WC gives the (100) facet of TaPd in P4/nmm (t_film = 8.2 Å) (remark: doubtful: it includes the strain energy of another functional's geometry) a surface energy per unit area of 2.86 J m⁻².
MN15 predicts that In6NP5 in Pmm2 has a computed largest gap near E_F of 0.533 eV and a computed energy gap between occupied and unoccupied states of 0.533 eV.
DFT-PBEsol predicts that HoCu2Si2 in I4/mmm has a DOS near E_F (about ±0.4 eV) of 1.106 states/eV per atom, a spin polarization ratio near the Fermi energy of -76.95 % and a maximum site-projected spin moment of 3.670 μ_B. In the lab, HoCu2Si2 (I4/mmm) shows an ordered moment of 8.2 μB (for Ho).
DFT-HSE06 predicts that D024 TiPd3 in P6_3/mmc has a computed electronic band gap of 0.00 eV.
DFT-HSE06 gives C substituting for N (site 1 of 5) in Hf3TiN4 in C2/m (1 in 24) (remark: doubtful: it includes the strain energy of another functional's geometry) an energy of substitution of 1.17 eV.
DFT-PBEsol predicts that Ca2ZnGa6 in C2/m has a heat of formation of -0.35 eV per atom.
DFT-PBEsol gives Cd replacing W (Cd_{W}) in MoPt2-type WPt2 (1 of 9 replaced) a DOS near E_F (about ±0.4 eV) of 0.540 states/eV per atom.
DFT-r2SCAN predicts that SrMg2PtIn in I4mm has an a of 4.430 angstrom, a unit-cell parameter c of 12.61 angstrom, a volumetric mass density of 5.988 g/cm^3, a mean NN distance of 2.841 angstrom and a minimum distance between any two atoms of 2.699 angstrom.
HSE06+D3(BJ) predicts that a neutral Mo antisite on the Te site (Mo_{Te}) (site 3 of 3) in W3MoS5Te3 in Cm (24-site supercell) has a computed energy gap between occupied and unoccupied states of 0.592 eV, a total spin magnetic moment of the cell of 2 μ_B and a maximum site-projected spin moment of 1.888 μ_B.
DFT-PBEsol gives HfTa2C2 in Immm a mean atomic volume of 13.5 Å³ per atom.
DFT-HSE06 predicts that Cl replacing Te (Cl_{Te}) in zinc blende ZnTe (3.7% Cl doping) has a computed largest gap near E_F of 1.846 eV and a computed energy gap between occupied and unoccupied states of 0.000 eV. Experimentally, undoped ZnTe (F-43m) has a band gap of 2.26 eV.
WC predicts that Mg replacing In (Mg_{In}) in a sheet of InGaSeTe (1 of 9 replaced) has a computed largest gap near E_F of 0.487 eV and a computed energy gap between occupied and unoccupied states of 0.000 eV.